DFT results

Crystal  Symmetry  Case  Method  Remark  Result  lab value
LuGe2  Cmcm  substrate: Ge(001)  r2SCAN  -  strain at the best simple match to Ge(001) 4.4 %; smallest cell that fits Ge(001) within 2% 64 Å²  -
Na3AgGeNb2TeO12  C2  -  r2SCAN  -  volume 13.4 Å³/atom  -
Sc31As10S30  P1  -  r²SCAN+rVV10  -  bulk modulus 75 GPa  -
NaNbO3  R3c  -  r²SCAN+rVV10  -  density 4.60 g/cm³; energy above competing phases -51 meV/atom; cohesive energy 6.06 eV/atom  NaNbO3 (orthorhombic, Pbcm): density = 4.55 g/cm³
Ba2Al8S13  Pm  -  r2SCAN  -  shear modulus 22 GPa; Young's modulus 55 GPa  -
RaTiO3 (120) surface  Pbcm  -  r2SCAN  -  surface energy 0.56 J/m2  -
NbSbS2  P-6m2  -  r²SCAN+rVV10  -  density 5.56 g/cm³; energy above competing phases 26 meV/atom; cohesive energy 4.82 eV/atom; states at Fermi level 0.17 per eV per atom  -
Li2PrAlO4 (001) surface  I-42m  another cut  LDA  may be polar  surface energy 2.28 J/m2  -
Ca2SnTe3  P-3m1  -  HSE06+D3  -  formation energy -1.36 eV/atom  -
Ti3TaNi12  Im-3m  -  r2SCAN  -  density 9.22 g/cm³; energy above competing phases 53 meV/atom; cohesive energy 5.25 eV/atom; states at Fermi level 0.69 per eV per atom  -
YAl2  P6_3/mmc  -  r2SCAN  -  formation energy -0.57 eV/atom  YAl2 (Fd-3m): formation enthalpy = -160 kJ/mol (give or take 0.026, at 298 K, by high-temperature Calvet calorimetry)
Sc2W3O12  Ia-3d  -  r2SCAN  -  bulk modulus 43 GPa  -
Mn4VS5  I4/m  -  r²SCAN+rVV10  -  density 4.27 g/cm³; energy above competing phases 30 meV/atom; cohesive energy 4.54 eV/atom  -
Pd5Au3InSn (001) surface  C2/m  slab: large  r2SCAN  -  adsorption energy of O by r2SCAN 2.69 eV; adsorption energy of OOH by r2SCAN 4.54 eV; adsorption energy of O less that of OOH by r2SCAN -1.86 eV  -
Th3Zr3CN5  Cm  -  r2SCAN  -  mean surface energy of the equilibrium shape 1.35 J/m²; flatness of the equilibrium shape 1; elongation of the equilibrium shape 1.03; sphericity of the equilibrium shape 0.81; formation energy of a 5 nm particle -1.427 eV per atom  -
Ti2Nb2S5  P63/mmc  -  r²SCAN+rVV10  -  density 4.98 g/cm³; cohesive energy 5.80 eV/atom; states at Fermi level 0.165 per eV per atom  -